Simulation summary

According to HSE06, (H3O)NO3 (R3) has a calculated E_g (direct) of 5.84 eV.
At the HSE06 level, BaNdO(BO3) (Pm) (remark: 4f levels left out) shows a calculated E_g (direct) of 4.83 eV.
At the HSE06 level, sodium magnesium arsenide (NaMgAs) (P4/nmm) shows a calculated E_g (direct) of 1.76 eV, a density of 2.95 g/cm3 and a formation energy with respect to competing phases of -95 meV atom⁻¹.
According to HSE06, BN (P42/mnm) has a calculated E_g (direct) of 7.36 eV. Measurements on BN (hexagonal (h-BN), P63/mmc) find a smallest direct gap of 6.45 eV (film, doped, 300 K, photocurrent excitation spectroscopy).
At the HSE06 level, BaICl (Pnma) shows a calculated E_g (direct) of 4.65 eV.
At the HSE06 level, NaMnP (P4/nmm) shows a calculated E_g (direct) of 2.11 eV.
At the HSE06 level, Cs3Sb2I9 (P-3m1) shows a calculated E_g (direct) of 1.86 eV.
According to HSE06, PSeCl9 (Ima2) has a calculated E_g (direct) of 3.21 eV.
At the r2SCAN level, CaSn(BO3)2 (R-3) shows a calculated E_g (direct) of 5.09 eV.
According to HSE06, zinc iridium telluride (ZnIr2Te4) (Fd-3m) has a calculated E_g (direct) of 1.40 eV.
At the HSE06 level, calcium mercury chloride (CaHgCl4) (P-1) shows a calculated E_g (direct) of 4.19 eV.
At the HSE06 level, Hg3PtSe2F6 (P-3m1) shows a calculated E_g (direct) of 3.06 eV.